Computed values

Sc7As3 (I4/mcm, No. 140) by r2SCAN meta-GGA (remark: the magnetic order is undecided) → magnetic moment 0.00 μB per atom
Nb6GaSn(321) surface (Pm-3, No. 200) by r2SCAN meta-GGA → surface energy 2.09 J/m²
LiTa5Ru6(323) surface (Immm, No. 71) by r2SCAN meta-GGA → surface energy 2.68 J/m²
PtSiSb (Pbca, No. 61) by HSE06 hybrid DFT → calculated least direct gap 0.59 eV
SrGa2O4 (strontium gallate) (P21/c, No. 14), Na_Sr by the study of a defect in HSE06 (with r2SCAN's lattice and size correction) → defect's donor level by HSE06, below the conduction-band bottom 4.01 eV, defect's acceptor level by HSE06, above the valence-band top 1.12 eV, defect's deepest level by HSE06, from the nearer band edge 1.12 eV
zircon-type NbBO4 by r2SCAN+rVV10 → volume 8.8 Å³ per atom; vs measured: volume = 8.81 Å³/atom (diffraction)
Cu2Sb-type MnAlGe (P4/nmm) by r2SCAN meta-GGA → volume 14.8 Å³ per atom; vs measured: volume = 15.15 Å³/atom (diffraction)
Ca7Ag(O2)8(100) surface (P1, No. 1) by r2SCAN meta-GGA → surface energy 0.52 J/m²
YNiC2(100) surface (Amm2, No. 38), non-spin-polarized by r2SCAN meta-GGA → surface energy 1.89 J/m²
wurtz-stannite Ag2CdSiS4 by DD-RSH-CAM with spin-orbit coupling → calculated excess of the least direct gap over the band gap by DD-RSH-CAM 0.00 eV
Lu2Zr2O7 (C2/m, No. 12) by an estimate of Ce³⁺'s light (PBEsol ΔSCF and a learned potential's force constants, scaled to measurement) → estimated energy of Ce³⁺'s 5d-4f emission 3.12 eV
V4MoMn(203) surface (P4/mmm, No. 123) by r2SCAN meta-GGA → surface energy 2.70 J/m²
Sc2InSe (P63/mmc), (10-10) surface by RPBE (remark: on (10−10), N next to Sc, H to In and Sc) → energy of NH3's fragments side by side in RPBE -0.95 eV
LaAu4(100) surface (I4/mmm, No. 139) by r2SCAN meta-GGA → surface energy 0.95 J/m²
Cu8Si (Cmcm, No. 63) by r2SCAN meta-GGA → density 8.62 g/cm³, energy above competing phases 9 meV/atom, cohesive energy 4.02 eV/atom, states at Fermi level 0.25 per eV per atom
RbLiCdO2 (C2/m, No. 12) by r2SCAN meta-GGA → calculated band gap 1.95 eV
HfW31 (Fm-3m, No. 225) by r2SCAN meta-GGA → formation energy -0.01 eV per atom
ZrTi2Ge (P42/n, No. 86) by r2SCAN+rVV10 → largest atomic moment 0.77 μB, magnetisation 0.00 T, size of the spin polarisation at Fermi level 0.00 %, lead of parallel spins over the best other order -42 meV per magnetic atom
half-Heusler LuPdBi (F-43m) by r2SCAN+rVV10 → volume 23.7 Å³ per atom
scheelite-type KTcO4 (I41/a) by HSE06 hybrid DFT → calculated band gap 4.76 eV
wurtzite-stannite CZGS by r2SCAN+rVV10 → magnetic moment 0.00 μB per atom
β-GeS2 (P21/c), P on Ge's site by the study of a defect in HSE06 (with r2SCAN+rVV10's lattice and size correction) → defect's donor level by HSE06, below the conduction-band bottom 1.12 eV, defect's acceptor level by HSE06, above the valence-band top 2.67 eV, defect's deepest level by HSE06, from the nearer band edge 1.12 eV
Mn2VSi (Fm-3m) by r2SCAN meta-GGA → largest atomic moment 0.87 μB, magnetisation 0.26 T, size of the spin polarisation at Fermi level 100 %
Cs2NaRhF6 (Fm-3m, No. 225) by r2SCAN+rVV10 → bulk modulus 48 GPa
GaOF (Cmmm), (010) surface by r2SCAN meta-GGA → ionization energy 8.01 eV
Cu4HfTe4 (I-42m, No. 121) by r2SCAN meta-GGA → formation energy -0.36 eV per atom
K2BaMnV2O8(11-20) surface (P-3m1, No. 164) by r2SCAN+U → adsorption energy of H on an anion 0.21 eV
TiGeTe4 (Cmc21, No. 36) by r2SCAN+rVV10 → density 6.17 g/cm³, energy above competing phases 8 meV/atom, cohesive energy 3.60 eV/atom
Mg4Se3S (R3m, No. 160) by r2SCAN+rVV10 → formation energy -1.49 eV per atom
Sc2Ge2O7 (scandium pyrogermanate) (P21/c, No. 14) by r2SCAN+rVV10 → density 4.29 g/cm³, energy above competing phases 104 meV/atom, cohesive energy 6.06 eV/atom
KZnBi (P-6m2, No. 187) by r2SCAN+rVV10 → volume 33.1 Å³ per atom
Rh7ReSe36Cl24 (P1, No. 1) by r2SCAN+rVV10 → density 4.32 g/cm³, energy above competing phases 18 meV/atom, cohesive energy 3.07 eV/atom